First-principles data

At the HSE06 level, K$_2$ThCu$_2$S$_4$ in C2/m (at 4.5 GPa) shows a lattice parameter a of 14.22 Å, a b lattice parameter of 3.937 Å, a lattice parameter c of 7.320 Å, a mass density of 4.877 g/cm³, an average nearest-neighbour interatomic distance of 2.564 Å and a shortest bond length from S to its first coordination sphere of 2.344 Å. As measured, K2ThCu2S4 (C2/m) has a = 14.522, b = 4.026, c = 7.566 Å (on the paper's own axes). At the r²SCAN level, zinc-blende beryllium selenide (-1.2% biaxial strain in the (111) plane) shows a lattice parameter a of 5.134 Å, a mass density of 4.319 g/cm³, an average nearest-neighbour interatomic distance of 2.218 Å, a shortest bond length from Se to its first coordination sphere of 2.218 Å, a longest Se bond length in the first coordination shell of 2.237 Å and a strain component in the direction normal to (111) of 0.468 %. In experiments on unstrained BeSe (cF8, F-43m), a = 5.14 Å. In experiments on unstrained BeSe (sphalerite, F-43m), the density is 4.315 g/cm³. According to r²SCAN, InGa$_2$ in I4$_1$/amd has a lattice parameter a of 5.699 Å, a lattice parameter c of 7.782 Å, a mass density of 6.681 g/cm³, an average nearest-neighbour interatomic distance of 2.950 Å and an average distance from In to its 16 nearest neighbors of 3.340 Å. According to r²SCAN, MAX-phase niobium gallium carbide has a lattice parameter a of 3.138 Å, a lattice parameter c of 13.55 Å, a mass density of 7.690 g/cm³, an average nearest-neighbour interatomic distance of 2.345 Å, a shortest bond length from Nb to its first coordination sphere of 2.186 Å and a longest Nb bond length in the first coordination shell of 2.186 Å. In the lab, it shows a = 3.13, c = 13.56 Å and a density of 7.73 g/cm³. According to r²SCAN+D3(BJ), Cu$_2$Bi$_2$O$_2$SSe in P4mm has a lattice parameter a of 3.872 Å, a lattice parameter c of 8.738 Å, a mass density of 8.720 g/cm³, an average nearest-neighbour interatomic distance of 2.348 Å, a shortest bond length from S to its first coordination sphere of 2.345 Å and a longest S bond length in the first coordination shell of 2.345 Å. At the r²SCAN level, hafnium lead carbide MAX phase (-0.75% biaxial strain in the (0001) plane) shows a lattice parameter a of 3.345 Å, a lattice parameter c of 14.66 Å, a mass density of 13.47 g/cm³, an average nearest-neighbour interatomic distance of 2.488 Å, a shortest bond length from C to its first coordination sphere of 2.274 Å and a longest C bond length in the first coordination shell of 2.274 Å. Measurements on unstrained Hf2PbC (P63/mmc) find a = 3.358 Å (powder). At the r²SCAN level, Sn$_4$PbGeSi$_2$ in Cm shows a lattice parameter a of 14.55 Å, a b lattice parameter of 4.356 Å, a lattice parameter c of 7.673 Å, a mass density of 5.620 g/cm³, an average nearest-neighbour interatomic distance of 2.598 Å and an interaxial angle β in the conventional cell of 99.91 deg. According to r²SCAN, NbWGe2Si2 in P4mm has a lattice parameter a of 3.292 Å, a lattice parameter c of 8.197 Å, a mass density of 8.938 g/cm³ and an average nearest-neighbour interatomic distance of 2.643 Å.